Within r2SCAN0, CsCl-type TlCl (remark: without LO-TO splitting) is found to have a highest-frequency Γ mode without LO–TO splitting of 43 cm^-1. Experiment gives it a zone-centre TO phonon of 60.4 cm⁻¹ (low temperature).

colquiriite LiCaAlF₆ was studied in vdW-DF-cx, where its lattice constant a equals 5.039 Å and its c equals 9.652 Å. In experiments on it, a = 5.008, c = 9.642 Å (diffraction).